Simulation summary

* Rb2TiCl4Br2 in I4/mmm, +2.4% biaxial strain in the (001) plane: r2SCAN (remark: without LO-TO splitting) top zone-centre optical mode 326 cm-1
* tetragonal SrCuO2, +2.25% shear strain between [110] and [001]: HSE06 (remark: without LO-TO splitting) top zone-centre optical mode 511 cm-1; vs lab value: unstrained SrCuO2 (Cmcm): highest zone-centre phonon 580 cm⁻¹ (single crystal, polarized far-infrared reflectivity fit)
* Ag2ZnSiSSe3 in Cm, -1.6% biaxial strain in the (100) plane: r2SCAN (remark: without LO-TO splitting) top zone-centre optical mode 478 cm-1
* Ca2Pd4SiGeSb2 in Amm2, on the lattice of Ca2Pd4SiGeAs2: PBEsol (remark: without LO-TO splitting) top zone-centre optical mode 396 cm-1